DFT results

Formula  Space group  Case  observed  Functional  Remark  Result
CH2NH* → CHNH* + H* on the Si-terminated Mo3Si(110) surface  -  -  -  rev-vdW-DF2  -  C-H distance in the transition state (breaking bond) 1.59 Å; magnitude of the transition state's imaginary frequency (rigid slab) 608 cm-1; net Bader charge on the adsorbate in the transition state -1.03 e; zero-point correction to the forward barrier -0.18 eV
rutile TiO2 with 1 Sn for Ti in 8 formula units  -  (110) film clamped to the lattice of SnO2, space group Cm, the ideal rutile cell's axes a ≤ b  -  DFT-LDA  the same calculation in r2SCAN+rVV10 missed its lab check; the cell is polar, so this may be a frozen ferroelectric's response; r2SCAN+rVV10 missed a lab check of how strain shifts anatase's soft mode; undoped rutile TiO2 comes out much too soft  soft-mode frequency along a 50 cm-1; soft-mode frequency along b 50 cm-1; soft-mode frequency along c 104 cm-1; soft-mode share of the ionic permittivity along a 0.16; soft-mode share of the ionic permittivity along b 0.16; soft-mode share of the ionic permittivity along c 0.16
H-passivated Si(100)-2×1 surface made up of H–Si–Si–H dimers  -  band of the bend of SiH bonded to three Si (4 modes per cell) at the reacting site before the step Si-H* + HfCp(NMe2)3 → Si-Hf(C5H5)(NMe2)2* + HNMe2, 1.2 nm² cell  -  r2SCAN+rVV10  -  harmonic wavenumber of the band's lowest mode 612 cm-1; harmonic wavenumber of the band's highest mode 622 cm-1
scission of surface-bound CCCC into surface-bound CCC and a carbon adatom on the Al termination of RuAl(100)  -  -  -  harmonic transition-state theory on rev-vdW-DF2  this method missed its lab check on barriers  log10 of the forward rate constant in s⁻¹ (200 °C) -8.0; log10 of the forward rate constant in s⁻¹ (300 °C) -4.3; log10 of the forward rate constant in s⁻¹ (400 °C) -1.7; log10 of the backward rate constant in s⁻¹ (300 °C, per site at unit coverages) 5.4
B2 ScAl  -  -  -  PBEsol + Boltzmann transport  the same calculation in r2SCAN missed its lab check  phonon-limited resistivity at 295 K 15.3 μΩ cm; phonon-limited resistivity at 373 K 20.0 μΩ cm; phonon-limited resistivity at 673 K 37.9 μΩ cm
deprotonation of [SnF2(OH)2(H2O)2] to [SnF2(OH)3(H2O)]⁻ and H⁺ in aqueous solution  -  -  -  LC-ωPBE-D3(BJ)/SMD//B3LYP-D4 with no outer waters and a literature proton hydration energy  the same calculation in ωB97M-V/SMD missed its lab check; the method's mean absolute error on like measurements is 4.1 log units  pKa at 25 °C 3.9
N_O defect in a-In-Ga-Zn-O with a cation ratio of In:Ga:Zn = 1:2:1  -  at an O site originally bonded to Ga at 1.86 Å, In at 2.06 Å, In at 2.16 Å, Fermi level at the conduction band minimum, against ½N2 and ½O2  -  r2SCAN meta-GGA  a learned potential made the glass; not checked against measurements, and a related check on crystals missed; a single hole may be bound too weakly; one site in one model; may include the glass's own relaxation  formation energy (charge 0) 4.58 eV
GaAs  F-43m  Ga-site Si in the core of the 90° Ga-core Shockley partial, Burgers vector 1/6⟨112⟩, line along ⟨110⟩, glide plane (111), core structure: glide set, with the double-period reconstruction, one defect per 16.0 Å of line  -  r2SCAN meta-GGA  this method missed its lab check in Si; includes the potential of a charged line, which depends on the cell  binding energy to the dislocation (positive if they attract, Fermi level 0.21 eV above the valence band) 0.69 eV; binding energy to the dislocation (positive if they attract, Fermi level 0.82 eV above the valence band) 0.69 eV
surface reaction MoO2Br2_ads → MoO2Br_ads + Br_ads on Mo(110) with 10.7 × 10¹⁴ cm⁻² of preadsorbed Si  -  1.12 nm² cell  -  r2SCAN+rVV10//rev-vdW-DF2  the same calculation in rev-vdW-DF2 missed its lab check on clean surfaces' barriers; no saddle, as the path falls straight to the products; the top lies below the separated reactants or products  energy of the proposed path's top relative to the gas-phase reactant -2.91 eV
wurtzite-type AlN with Y substituting 16.7% of the cations in c-axis-oriented columns  -  stress-free, Al40Y8N48 cell, single domain  -  r2SCAN meta-GGA  not checked against measurements  piezoelectric constant e33 1.65 C/m²; piezoelectric constant e31 -0.65 C/m²; piezoelectric constant e15 -0.38 C/m²; piezoelectric constant e31,f of a clamped film -1.21 C/m²
antipolar orthorhombic (Pbca) ZrO2 doped with 6.25 cat.% Al, charge-compensated by oxygen vacancies on 1.56% of the O sites  -  clamped to the polar phase's (001) plane at +1% biaxial strain, in its own lowest orientation, one quasi-random Zr30Al2O63 cell  -  HSE06 on r2SCAN+rVV10 geometries  not checked against measurements  highest filled level relative to the polar Pca21 film's (aligned at the anions) 0.00 eV; lowest empty level relative to the polar Pca21 film's (aligned at the anions) 0.13 eV
ordered Hf0.5Zr0.5O2  Pc  defect pair of a gallium-for-hafnium substitution and a fluorine-for-oxygen substitution, polar orthorhombic phase, Hf and Zr in alternate (001) planes, charge 0, on the O site with 2 Hf at 2.04 to 2.13 Å and 1 Zr at 2.17 Å, atom: F with 1 Hf at 2.07 Å, 1 Zr at 2.21 Å, 1 Ga at 2.42 Å and 3 O at 2.47 to 2.66 Å, part of the defect  -  r2SCAN meta-GGA  -  Bader charge of F (ground state) -0.80 e
α-cristobalite SiO2(101) with 4.9 single silanols per nm²  -  C atom (in C12H31MoN4; bonded to 3 H and C; C-C 1.53 Å; one of 3 alike) of the adsorbed product of the step O-H* + Mo(NtBu)2(NMe2)2 → O-Mo(NtBu)(NHtBu)(NMe2)2*, coverage 0.61 per nm²  -  r2SCAN on r2SCAN+rVV10 geometries  the product may have lower forms  Bader charge of C (ground state) 0.04 e; Bader charge of C (with the core hole, counting its charge) -1.08 e; adsorbate's gain of Bader electrons with the core hole (which overstates the charge transfer) 0.08; range of the initial-state C 1s shifts over the like atoms (highest less lowest) 0.20 eV
zinc-blende Si0.5Ge0.5  F-43m  defect pair of a vacancy on the silicon sublattice and a boron-for-germanium substitution, an ordered alloy, charge -1, spin 1, about C3v symmetry, nucleus: Si with 4 Ge at 2.40 to 2.41 Å, 6.2 Å from the atom with the most spin, mean of 6 alike  -  DD-PBE0 on HSE06 geometries  the ground state is unsure  net spin on the atom (in its Voronoi cell) 0.019 electrons
In-Ga-Zn oxide (amorphous, 1:3:2 metal atomic ratio)  -  Ga atom (bonded to 4 O; 3.67 Å from the defect) at an O vacancy (charge 0; the missing O was bonded to 2 Ga and 1 Zn; nearest metals Ga at 1.6 Å, Ga at 1.7 Å, Zn at 1.8 Å, Ga at 3.7 Å and Zn at 3.9 Å)  -  LAK on r2SCAN geometries  such values missed their lab check; a learned potential made the glass  quadrupole coupling C_Q of ⁷¹Ga -18.6 MHz
reduced-density amorphous InGaZnO4 (ρ = 4.75 g cm⁻³)  -  O atom (bonded to 3 In at 2.06 to 2.18 Å), defect-free, quenched sample 6  -  HSE06 on r2SCAN geometries  such values missed their lab check; a learned potential made the glass  quadrupole coupling C_Q of ¹⁷O 3.19 MHz
clean monoclinic ZrO2(-111) surface  -  recoil ejection of O from the surface, kick along the outward normal to the O atom, which has 2 O-Zr bonds to the surface and is outermost, 1.33 nm² cell at 0 K, one trajectory after a recoil of 10.6 eV  -  r2SCAN molecular dynamics  -  kinetic energy of the O along the normal (at 56.7 fs) 1.30 eV; kinetic energy of the O along the normal (at 69.41 fs) 1.10 eV
NiSi  Pnma  randomly placed Pt atoms on Ni sites, 6.2 per 100 lattice sites, or 12% of the Ni sites, atoms at rest, averaged over directions  -  PBEsol + Kubo-Greenwood  not checked against measurements; the extrapolation to zero broadening is over 20% unsure  residual resistivity 12.4 μΩ cm; residual resistivity per defect concentration 2.0 μΩ cm per % of sites
an isolated pair of neutral Ni and As atoms  -  lowest electronic state found, head-on collision, by centre-of-mass energy  -  scalar-relativistic r2SCAN  not checked against measurements  distance of closest approach (at 1000 eV) 0.562 Å; distance of closest approach (at 3000 eV) 0.3924 Å
the reaction MoO(HCl)(NH2)Cl* → MoO(NH2)Cl* + HCl* on Mo/N-terminated β-Mo2N(001)  -  -  -  harmonic transition-state theory on optB88-vdW//rev-vdW-DF2  the same calculation in rev-vdW-DF2 missed its lab check on barriers  log10 of the forward rate constant in s⁻¹ (200 °C) 9.9; log10 of the forward rate constant in s⁻¹ (300 °C) 10.3; log10 of the forward rate constant in s⁻¹ (400 °C) 10.7; log10 of the backward rate constant in s⁻¹ (300 °C, per site at unit coverages) 7.7
Ta(CH3)4Cl* dissociation to Ta(CH3)3Cl* + CH3* on Al3Ta(110)-Al  -  -  -  harmonic transition-state theory on rev-vdW-DF2  this method missed its lab check on barriers; the barrier may be too low, as DFT didn't follow the whole path  log10 of the forward rate constant in s⁻¹ (200 °C) 12.4; log10 of the forward rate constant in s⁻¹ (300 °C) 12.5; log10 of the forward rate constant in s⁻¹ (400 °C) 12.6; log10 of the backward rate constant in s⁻¹ (300 °C, per site at unit coverages) 2.4
HfO2:Cr (Pca2₁, 6.25% cation-site substitution, 1.56% of O sites vacant for charge balance)  -  stress-free, one quasi-random Hf30Cr2O63 cell  -  GGA-PBEsol  not checked against measurements  calculated band gap (counting any defect levels) 1.60 eV
ZrCo3B2  P6/mmm  -  a = 4.863, c = 3.043 Å (diffraction)  r2SCAN meta-GGA  the lattice has imaginary phonons at 295 K in one or more functionals  lattice constant a 4.828 Å; lattice constant c 3.014 Å
bare AlN(10-10)  -  C atom (in C6H18HfN3; bonded to 3 H and N; C-N 1.48 Å; one of 5 alike) of the adsorbed product of the step Hf(NMe2)4 → Hf(NMe2)3* + NMe2*, coverage 1.08 per nm²  -  HSE06 ΔSCF on r2SCAN+rVV10 geometries  its lab check passed, but had no case like this; the product may have lower forms  core-level C 1s binding energy (from the vacuum level of the adsorbate-free surface, calibrated to one measured line) 290.85 eV
gaseous TeF3  -  name: tellurium trifluoride  -  ωB97M-V//ωB97X-D3(BJ)  not checked against measurements  vertical ionization energy 10.66 eV; adiabatic ionization energy 8.49 eV; vertical electron affinity 2.71 eV; anion vertical detachment energy 3.26 eV
the reaction CH3CH* → CH3C* + H* on Si-terminated C49-TiSi2(021) (axes a < c < b)  -  -  -  optB88-vdW//rev-vdW-DF2  the same calculation in rev-vdW-DF2 missed its lab check  activation barrier from the adsorbed reactant 0.73 eV
YF3(010)  -  reaction Y* + 3 F* + 3 CH4(g) → Y vacancy + Y(CH3)3(g) + 3 HF(g) at a top Y atom (originally bonded to 8 F), 1.66 nm² cell  -  RPBE//r2SCAN+rVV10  r2SCAN+rVV10 missed its lab check on which materials etch  overall reaction energy per atom removed 11.57 eV
a-HfO2 (6.7 OH/nm²)  -  HfCl4 adsorbed on a full inhibitor layer of HCOOH (bound by HCOOH + OH* → CHO2* + H2O; 6.7 per nm²), less one molecule per cell,, 1.19 nm² cell  -  transition-state theory on ωB97M-V//r2SCAN+rVV10  not checked against measurements; one patch of a glass that a learned potential made; with estimated vibrations  Arrhenius activation energy of molecular desorption (250 °C) 1.36 eV; log10 of the rate constant of molecular desorption in s⁻¹ (150 °C) 2.0; log10 of the rate constant of molecular desorption in s⁻¹ (250 °C) 5.1; log10 of the rate constant of molecular desorption in s⁻¹ (350 °C) 7.2
In-Ga-Zn oxide (amorphous, 5:1:3 metal atomic ratio)  -  In atom (bonded to 6 O at 2.09 to 2.26 Å), defect-free, quenched sample 1  -  LAK on r2SCAN geometries  such values missed their lab check, which had only other elements; a learned potential made the glass  quadrupole coupling C_Q of ¹¹⁵In 112 MHz
reaction Ru(C6H6)(chd)* → Ru(C6H6)* + chd* on Ru(0001) precovered with 7.5 O per nm²  -  1.59 nm² cell, chd: 1,3-cyclohexadiene  -  rev-vdW-DF2  this method missed its lab check on clean surfaces' barriers  activation barrier from the adsorbed reactant 3.64 eV; energy of the transition state relative to the gas-phase reactant 2.22 eV
a-C:H (36% H) containing one added Ca atom  -  charge +1, mean over cells  -  r2SCAN+rVV10 on r2SCAN geometries  not checked against measurements; the glass is a bond-switching model; charge or spin leaves the guest in some cells  barrier to migrate 10 Å from its lowest site 1.82 eV
β-Si3N4(0001) with 6.0 OH and 6.0 NH per nm²  -  ordered monolayer of the silanetriol C2H8O3Si (O-H* + R-Si(OH)3 → O-Si(OH)2R* + H2O, R = ethyl)  -  BEEF-vdW on rev-vdW-DF2 geometries  this kind of calculation missed its lab check; the silanes aren't cross-linked  packing density with the lowest energy per molecule (out of 2 and 4) 2.00 molecules/nm²